Simulation summary

revTPSS gives BiTeCl (space group P6₃mc) a cell volume per atom of 37.2 Å^3/atom.
Experiment gives HoIr (Pm-3m) a volume of 19.36 Å³/atom (diffraction). r2SCAN predicts that HoIr (space group Pm3̄m) has a cell volume per atom of 19.4 Å^3/atom.